| Crystal | Space group | Method | Volume [Å³/atom] | measured |
|---|---|---|---|---|
| CsY2AuO4 | P-3m1 | r²SCAN | 18 | - |
| tetragonal Be₂SiC₂ | P4₂/nmc, no. 137 | r2SCAN+rVV10 | 8 | - |
| tetragonal CaH₂ | P4₂/mnm, no. 136 | HSE | 16 | CaH2 (Pnma): volume 12.23 Å³/atom (293 K, diffraction) |
| trigonal In₂Al(BO₃)₃ | P3̄c1, no. 165 | HSE | 10 | - |